Calculated properties

Calculations on Cr3CuN (Pm-3m) with PET-OMat-S (machine-learned potential) yield a bulk elastic modulus of 193 GPa. With PET-OMAD-S (machine-learned potential), we obtain for L12 Pd$_{3}$Au (+2% biaxial strain parallel to (110), zero out-of-plane strain) (remark: without LO-TO splitting) a maximum zone-center phonon frequency (no LO-TO splitting) of 193 cm-1. With DFT-PBE, we obtain for ZrO$_{2}$ (No. 137) (pressurized to 7.5 GPa) a calculated smallest valence-to-conduction band gap at the same k-point of 4.181 eV. When ZrO2 (tetragonal, P42/nmc) is measured, the smallest direct gap is 5.87 eV (film, nanostructure, 5 nm layers in Al2O3 nanolaminate, Al2O3 absorption subtracted, optical transmission and reflection). With HSE06@PBE, we obtain for ordered In$_{0.5}$Al$_{0.5}$N (No. 156) (biaxial ε$_{∥}$ = +1.5%, (0001) plane) a calculated VBM–CBM gap of 1.76 eV. Experimentally, In0.5Al0.5N (alloy, wurtzite, P63mc) has an optical gap of 2.56 eV (film, sputtered on sapphire, degenerate n-type 10^20-10^21 cm-3, Burstein-Moss shifted). With rigid-ion Morse (force field), we obtain for Sc2ZnO4 (R3m) an isotropic shear modulus μ (Hill approximation) of 55.18 GPa, a Young's modulus E in the Hill approximation of 149.2 GPa, a C11 of 276.8 GPa, a C12 of 205.1 GPa, a C13 of 91.10 GPa and a C33 of 226.1 GPa. Calculations on AlN (No. 194) with GW (G0W0 from PBE) yield a calculated smallest valence-to-conduction band gap at the same k-point of 6.538 eV. In the lab, AlN (F-43m) shows a smallest direct gap of 5.93 eV (film, spectroscopic ellipsometry). Calculations on ScVC$_{2}$ (No. 194) with DFT-PBE yield a net magnetization of 0.00 μB/atom. Calculations on PbSiGe2 (P-4m2) with DFT (LDA) (remark: doubtful) yield a DOS within ~0.2 eV of E$_{F}$ of 0.091 states/eV per atom. With DFT-r2SCAN, we obtain for ZrVN2 (P-6m2) (at 7.5 GPa) a DOS within ~0.2 eV of E$_{F}$ of 0.468 states/eV per atom and a mean Fermi speed of 3.114 10⁵ m/s. Calculations on an ultrathin sheet of ZrSnSe$_{4}$ (biaxial strain ε$_{∥}$ = +0.75%) with DFT-r2SCAN yield an elastic strain energy of 1.074 meV atom⁻¹ and an average in-plane stress (tensile positive) of 0.566 N/m. Calculations on PtNiGeSi (Pmn21) with DFT-PBEsol yield an a of 3.551 Å, a b of 5.426 Å, a c-axis lattice parameter of 5.861 Å, a ρ of 10.43 g cm⁻³, a mean distance to the closest neighbouring atom of 2.367 Å and a minimum first-shell distance around Si of 2.330 Å. Calculations on CeAlSn (No. 109) (biaxial ε$_{∥}$ = -1.6%, (001) plane) with DFT-PBEsol yield an a of 4.283 Å, a c-axis lattice parameter of 15.96 Å, a ρ of 6.483 g cm⁻³, a mean distance to the closest neighbouring atom of 2.803 Å, a minimum first-shell distance around Ce of 3.289 Å and a longest Ce–neighbour distance in the first coordination sphere of 3.452 Å. With PET-OMat-S (machine-learned potential), we obtain for Magnéli phase V$_{5}$O$_{9}$ (No. 2) (biaxial ε$_{∥}$ = +0.8%, (001) plane) an elastic strain energy of 1.386 meV atom⁻¹ and a ⟨σ$_{∥}$⟩ (tension positive) of 2.619 GPa. Calculations on Sn$_{6}$SSe$_{5}$ (No. 12) with DFT-PBE yield a heat of formation of -0.43 eV per atom. Calculations on InTaO$_{4}$ (No. 36) with DFT-PBE yield a conduction-band effective mass of 0.49 m_e. With r²SCAN+D3(BJ), we obtain for Mg$_{2}$SiO$_{4}$ (No. 164) (biaxial ε$_{∥}$ = +3%, (10$\bar{1}$0) plane) an elastic strain energy of 15.99 meV atom⁻¹ and a ⟨σ$_{∥}$⟩ (tension positive) of 7.993 GPa. Calculations on ScInAl$_{2}$N$_{4}$ (No. 156) (biaxial ε$_{∥}$ = -2.25%, (11$\bar{2}$0) plane) with PET-MAD-S 1.6 (machine-learned potential) yield an elastic strain energy of 11.67 meV atom⁻¹ and a ⟨σ$_{∥}$⟩ (tension positive) of -6.474 GPa. Calculations on GdOBr (No. 129) (biaxial ε$_{∥}$ = -2%, (001) plane) with DFT (LDA) yield a net magnetization of 2.33 μB/atom. With DFT (LDA), we obtain for ordered Ge$_{0.375}$Si$_{0.625}$ (No. 38) a mean atomic volume of 20.6 A^3/atom. With DFT-PBE, we obtain for wurtzite Si$_{0.5}$Ge$_{0.5}$ (No. 186) an isotropic shear modulus μ (Hill approximation) of 55.04 GPa, a Young's modulus E in the Hill approximation of 132.6 GPa and a ΔE relative to P3m1 of 13.86 meV atom⁻¹. Calculations on TaW3Mo3 (Cm) with SevenNet-0 (machine-learned potential) yield a heat of formation of -0.12 eV per atom. With optB88-vdW, we obtain for Re₄S₅Se₃ (Pm) a DOS within ~0.4 eV of E$_{F}$ of 0.300 states/eV per atom. With HSE06@PBE, we obtain for Ga$_{3}$Al$_{3}$NAs$_{5}$ (No. 25) a calculated smallest valence-to-conduction band gap at the same k-point of 1.196 eV. With WC, we obtain for ordered AlP$_{0.25}$As$_{0.75}$ (No. 121) a mean atomic volume of 22.3 A^3/atom.